PBEsol gives V_Ru[0] in AuRuNb6 (space group Pm-3) (32-atom cell, from the pure elements) a formation energy of 4.45 eV. r²SCAN gives Bi substituting for Sn (site 2 of 3) in Sn3Ge3Se5Te (space group P3m1) (1 in 9) a lattice constant a of 4.075 Å, a lattice constant c of 22.23 Å, a mean distance from the doped site to its 6 nearest neighbours of 3.140 Å and a change in volume per atom of -0.346 %. BEEF-vdW gives BiScCd (space group P4/nmm) a volume of 27.7 Å³ per atom. Experimentally, PdCs2I2Cl4 (I4/mmm) has a volume of 33.15 Å³/atom (diffraction). PET-OMat-S (machine-learned potential) gives PdCs2I2Cl4 (space group I4/mmm) a volume of 35.3 Å³ per atom. HISS gives In_Ga (site 1 of 2) in Ga2Ir2Fe2TiHf (space group P-4m2) (1 in 8) a computed widest gap near the Fermi level of 1.717 eV and a computed gap between filled and empty levels of 1.717 eV. PBEsol+D3(BJ) predicts that KMgCsTe2 (space group C2/m) (remark: doubtful: it includes the strain energy of another functional's geometry) has a formation energy of -0.94 eV per atom. HSE06 predicts that V_O[0] (3-fold site) in CaK3HP2O8 (space group C2/m) (30-atom cell) has a computed widest gap near the Fermi level of 4.799 eV and a computed gap between filled and empty levels of 4.799 eV. r²SCAN+D3(BJ) gives InScS3 (space group Cc) a lattice constant a of 3.866 Å, a lattice constant b of 19.00 Å and a lattice constant c of 6.326 Å. r²SCAN gives CuCoPd2Ti8 (space group C2/m) a mean distance from Cu to its 12 nearest neighbours of 2.824 Å and a mean distance from Co to its 12 nearest neighbours of 2.790 Å. WC predicts that the AlB3N4(11-20) surface (space group R3m) (5.4 Å film) has a computed band gap of 3.20 eV. rMS-RPBEl gives a neutral Sb vacancy (next to 3 Pt and 1 Sb) in IrPt3Sb8 (space group R-3) (24-atom cell, from the pure elements) (remark: doubtful: it includes the strain energy of another functional's geometry) a formation energy of 2.89 eV. Experiment gives RuSn2 (I4/mcm) a volume of 19.37 Å³/atom (diffraction). r²SCAN+SOC predicts that RuSn2 (space group I4/mcm) has a volume of 19.6 Å³ per atom.